Calculated properties

* Co8W3Ti (space group #115): DFT (r2SCAN) density of states within about 0.4 eV of the Fermi level 1.069 states/eV per atom, spin polarisation near the Fermi level -18.59 %, largest spin moment on one atom 1.797 μB
* RhBaSO6 (space group #149), strained +2.25% in shear between [0001] and [11-20]: PET-OMat-S (machine-learned potential) energy relative to the unstrained cell 0.602 meV/atom, shear stress 0.649 GPa
* CoZrLiSi (space group #131): hybrid DFT (HSE06) theoretical band gap 0.00 eV
* CClN (space group #59), at 1.5 GPa: optB88-vdW volume 17.2 Å³ per atom [experiment: CClN (Pmmn) at ambient pressure: volume 21.63 Å³/atom (diffraction)]
* TlInMnSnI6 (space group R3): hybrid DFT (HSE06) formation energy -0.72 eV per atom
* Al2Ga2Te5Se (space group #1): AM05 hole mass (harmonic mean over directions) 0.352 m_e
* Ru2Co2Ag (space group I4mm): MGGAC density of states within about 0.2 eV of the Fermi level 0.960 states/eV per atom, spin polarisation near the Fermi level -19.67 %, largest spin moment on one atom 1.797 μB
* MgSc2Co (space group P4/mmm): DFT (r2SCAN) formation energy -0.25 eV per atom
* Mn3Fe5 (space group #139): DFT-PBEsol volume 10.7 Å³ per atom
* europium diiodide (EuI2) (space group #62): DD-r2SCANH net magnetic moment 2.33 μB per atom
* Sn3PdRh2La2 (space group #38): DFT (r2SCAN) density 8.318 g/cm³, mean distance to the nearest neighbour 2.813 Å, lattice constant a 4.537 Å, lattice constant b 4.361 Å, lattice constant c 19.09 Å, mean distance from the Sn site to its first shell of neighbours 2.656 Å
* Sn2Cu3NiCo2 (space group #6), +1% [001] uniaxial strain: DFT-PBEsol longest distance from Co to its first shell of neighbours 2.823 Å, mean transverse strain -0.336 %
* WTa11 (space group #65), +3% (001) biaxial strain: DFT (r2SCAN) lattice constant a 4.799 Å, lattice constant b 14.40 Å, lattice constant c 6.369 Å, density 16.40 g/cm³, mean distance to the nearest neighbour 2.853 Å, shortest distance from W to its first shell of neighbours 2.830 Å
* In3Cr2Hf3 (space group #71): HSE03 (remark: not the ground state) volume 20.3 Å³ per atom
* CoIrMo (space group #11): MACE-MPA-0 (machine-learned potential) volume 13.5 Å³ per atom
* Zr4Sr3BaO12 (space group #111), +0.5% (001) biaxial strain: PBE0 theoretical band gap 5.79 eV